PET-OMat-S (machine-learned potential) run on WCrB8 (space group #12), -3% biaxial strain in the (100) plane finished: volume = 7.7 Å³ per atom
rev-vdW-DF2 run on B2 InLa finished: volume = 30.3 Å³ per atom
DFT (PBEsol) run on ScP2S4Br (space group #123) finished: volume = 23.0 Å³ per atom
PBE+D3(BJ) run on ordered ZrW0.5Mo0.5S4 (space group #156), -1.5% uniaxial strain along [1-100] finished: volume = 19.2 Å³ per atom
DFT (PBEsol) run on rutile NiF2 (space group P42/mnm), +1% biaxial strain in the (001) plane (remark: doubtful) finished: volume = 10.7 Å³ per atom [observed: unstrained NiF2 (P42/mnm): volume 11.11 Å³/atom (diffraction)]
EAM (force field) run on Cu15Al4 (space group #123) finished: volume = 12.4 Å³ per atom
PET-OMAD-S (machine-learned potential) run on indium monoiodide (InI) (space group #63) finished: volume = 34.5 Å³ per atom [observed: volume 37.20 Å³/atom (diffraction)]
MACE-MPA-0 (machine-learned potential) run on nickel monoselenide (NiSe) (space group #216) finished: volume = 18.7 Å³ per atom [observed: NiSe (P63/mmc): volume 15.55 Å³/atom (diffraction)]
PBE+U run on EuInO2Cl (space group #63) finished: volume = 21.8 Å³ per atom
PET-MAD-S 1.6 (machine-learned potential) run on ordered Hf0.5Zr0.5WMo (space group #44), +0.75% biaxial strain in the (001) plane finished: volume = 18.3 Å³ per atom
DFT (PBE) run on Si5NbC3N3 (space group P3m1) finished: volume = 10.3 Å³ per atom
r2SCAN meta-GGA run on MoAg (space group #65) finished: volume = 16.2 Å³ per atom